DFT results

Hf2TaS3Se3 [P3m1], -3.6% biaxial strain in the (0001) plane by PBE+D3(BJ) => ε⊥ (normal to the (0001) plane) 1.399 %
bcc Fe by MACE-MPA-0 (machine-learned potential) => cell volume per atom 11.9 Å³ per atom [experimental value: volume = 11.73 Å³/atom (diffraction)]
W₅Mo₂ intermetallic [Fmmm, no. 69], (001) in-plane biaxial strain of -1.5% by DFT (PBE) => longest Mo bond length in the first coordination shell 2.761 Å, ε⊥ (normal to the (001) plane) 1.214 %
PdNi6AgIn4 [Pmm2], +1.5% biaxial strain in the (001) plane by r2SCAN meta-GGA => density of electronic states g(E) within roughly 0.4 eV on either side of the Fermi level 0.710 states/eV per atom
ordered RuCl₂.₅Br₀.₅ [Amm2, no. 38], (001) in-plane biaxial strain of +3% by DFT-LDA => density of electronic states g(E) within roughly 0.2 eV on either side of the Fermi level 0.806 states/eV per atom
Cu [Fm-3m], -0.8% biaxial strain in the (001) plane by DFT-LDA => cell volume per atom 11.0 Å³ per atom [experimental value: unstrained Cu (Fm-3m): volume = 11.49 Å³/atom (180 K, diffraction)]
AlN (aluminum nitride), (11-20) in-plane biaxial strain of -4.5%, no out-of-plane cell relaxation by DFT (PBE) (remark: without LO-TO splitting) => highest optical phonon frequency at Γ 783 1/cm [experimental value: AlN (F-43m): highest zone-centre phonon = 646 cm⁻¹ (film, infrared spectroscopic ellipsometry)]
LiTl₂InF₆ (lithium thallium indium fluoride) [Fm-3m, no. 225], under uniaxial strain of +1% in the [001] direction by DFT (PBE) => static εr 32.3
Ti₂RuCu intermetallic [P2₁/m, no. 11] by rev-vdW-DF2 (remark: doubtful: it includes the strain energy of another functional's geometry) => formation energy -0.19 eV per atom
CdTi₄P₄S [I4/mmm, no. 139], at 4 GPa by DFT (PBEsol) => density of electronic states g(E) within roughly 0.2 eV on either side of the Fermi level 0.680 states/eV per atom
TiInN₂ (titanium indium nitride) [P4/mmm, no. 123] by DFT (PBEsol) => formation energy -0.55 eV per atom
LaCrGe2 [Cmcm] by PET-OMat-S (machine-learned potential) => cell volume per atom 21.7 Å³ per atom